Calculated properties

| formula | symmetry | system | functional | remark | magnetic moment [μB per atom] | observed |
|---|---|---|---|---|---|---|
| monoclinic Mo1 Sn1 Te8 Zr2 | P2/m, no. 10 | - | DFT (PBEsol) | not the ground state | 0.05 | - |
| VCo3 | I4/mmm | - | DFT (PBEsol) | - | 0.47 | - |
| triclinic B2 Fe1 Mn1 O6 | P-1, no. 2 | - | PBE+U | - | 0.00 | - |
| La2NiVO6 | P4/mmm | - | DFT (PBEsol) | doubtful | 0.13 | - |
| Fe6CoPt | P4/mmm | - | DFT (PBEsol) | - | 2.26 | - |
| hexagonal Fe1 Ni1 | P-6m2, no. 187 | +4.5% shear deformation between [1-100] and [0001] | TPSS | - | 1.57 | unstrained Fe0.5Ni0.5 (alloy, Fm-3m): saturation moment per atom = 1.69 μB (experimental value quoted from Swartzendruber et al.) |
| monoclinic Cl2 Mn1 | C2/m, no. 12 | +1.5% shear deformation between [010] and [100] | rev-vdW-DF2 | - | 0.00 | - |
| trigonal Bi1 Ge2 S5 V1 | P3m1, no. 156 | at 6 GPa | r²SCAN+rVV10 | - | 0.22 | - |
| rhombohedral Cd1 Co4 Fe2 Si1 | R-3m, no. 166 | - | DFT (PBEsol) | - | 1.25 | - |
| La4Os4Fe2O19 | I222 | - | PBE+U | - | 0.29 | - |
| rhombohedral S7 Se1 V4 | R3m, no. 160 | - | DFT (PBEsol) | - | 0.22 | - |
| Ca2Ni3Ge2 | Pmma | - | DFT (PBE) | - | 0.00 | - |